First-principles data

compound, space group, case, method, remark, result, experimental value
ordered TaMo0.5W0.5S4, Pmm2, -, HSE06+D3(BJ), doubtful: it includes the strain energy of another functional's geometry, formation energy -1.1 eV/atom, -
Ni2InCuSn4, P-3m1, -, GGA-PBEsol, -, volume 19 Å³/atom, -
cristobalite-type GeO2, P4_12_12, -, HSE, doubtful: two programs disagree under PBEsol, volume 16 Å³/atom, GeO2 (P42/mnm): volume 9.20 Å³/atom (diffraction)
ordered ZnSe0.125Te0.875, Pmm2, +1.2% shear strain between [100] and [001], GGA-PBEsol, -, median energy of the optical transitions 4.457 eV; energy relative to the unstrained cell 0.398 meV/atom; shear stress 0.399 GPa, -
Pt7Pb, Fm-3m, +2% biaxial strain in the (110) plane, r²SCAN, -, volume 17 Å³/atom, -
FeSn2, Fddd, -, r2SCAN+rVV10, -, magnetic moment 0.8 μB/atom, -
Ca2SOCl2, C2, -, PBEsol+D3, -, electron effective mass 0.76 m_e, -
HfCuIn, P-62m, "+1.5% biaxial strain in the (0001) plane, other dimensions held", WC, -, density of states within about 0.2 eV of the Fermi level 0.371 states/eV per atom, -
CaO2, Pna2_1, -, GGA-PBEsol, -, calculated smallest direct gap 3.521 eV, -
Ca2Ni6Cu3Ag, Imm2, -, GGA-PBEsol, -, volume 14 Å³/atom, -
Ag2TlNbO4, I-42m, -, GGA-PBEsol, without LO-TO splitting, highest zone-center phonon 765 cm-1, -
ordered In0.6Al0.4Sb0.6As0.4, Cm, at 2 GPa, PBE0, -, calculated band gap 1.6 eV, -
Rh5Zn4Al, P4/mmm, -, PET-OMAD-S (machine-learned potential), -, elastic constant C44 114.0 GPa; Poisson's ratio (Hill average) 0.300; longitudinal speed of sound in a polycrystal 5.481 km/s; transverse speed of sound in a polycrystal 2.930 km/s; elastic Debye temperature 413.3 K, -
ZnGa2SSe3, P1, -, GGA-PBEsol, -, volume 23 Å³/atom, -
Tl2HgSnS4, C2, on the lattice of Cs2HgSnS4, LDA, -, calculated band gap 1.6 eV, -
Sc3In3HfSe8, R-3m, -, MACE-MPA-0 (machine-learned potential), -, formation energy -1.2 eV/atom, -
Ni3Au3Sn2, Pm, +1.6% biaxial strain in the (001) plane, PET-OMat-S (machine-learned potential), -, "energy relative to the unstrained cell 3.258 meV/atom; mean in-plane stress, positive in tension 1.971 GPa", -
Li2CaNb2O7, I4/mmm, -, r²SCAN, -, electron effective mass 0.45 m_e, -
Sc2TiBiO6, R3, -, LDA, -, magnetic moment 0.1 μB/atom, -
C6H14N2, P2_1/c, +1.5% biaxial strain in the (001) plane, r2SCAN+D3(BJ), -, volume 8 Å³/atom, "unstrained C6H14N2 (P21/c): volume 8.56 Å³/atom (170 K, diffraction)"
ordered AuTe0.5S0.5, Cmc2_1, -, GGA-PBEsol, doubtful, volume 23 Å³/atom, -
PbTiGeO5, C2/c, -, LDA+U, -, calculated band gap 2.3 eV, -
Al2Se3S2, Cm, "+2% uniaxial strain along [010], other dimensions held", r²SCAN, -, calculated smallest direct gap 2.376 eV, -
Ga4PAs3, Amm2, -, r²SCAN, -, calculated band gap 1.2 eV, "Ga4PAs3 (alloy, F-43m): band gap 1.72 eV (film, photoluminescence)"